cubic BaFeO3 (Pm-3m), -1.2% biaxial strain in the (111) plane
functional: HSE06 hybrid DFT
theoretical energy gap: 0.0 eV

zinc-blende InP (F-43m), -2% biaxial strain in the (110) plane
functional: MGGAC
theoretical energy gap: 1.8 eV
measured: unstrained InP (sphalerite, F-43m): band gap 1.35 eV (at Γ)

BeZn4S3Te2 (R3m), +2% biaxial strain in the (10-10) plane
functional: N12-SX
theoretical energy gap: 1.2 eV

Al2S2Te (I4_1md), on the lattice of Ga2S2Te
functional: WC
theoretical energy gap: 2.5 eV

PdAg8 (I4/mmm)
functional: r2SCAN meta-GGA
theoretical energy gap: 0.0 eV

WSSe (R3m), at 6 GPa
functional: HSE06+D3(BJ)
theoretical energy gap: 1.1 eV
measured: WSSe (R3m): optical gap 1.77 eV (film, 1 layer, 295 K, micro-photoluminescence peak)

Cd3STe2 (Imm2)
functional: HSE06 hybrid DFT
theoretical energy gap: 1.4 eV

ordered MgSn0.5Ge0.5P2 (I-4)
functional: revPBE0
theoretical energy gap: 3.0 eV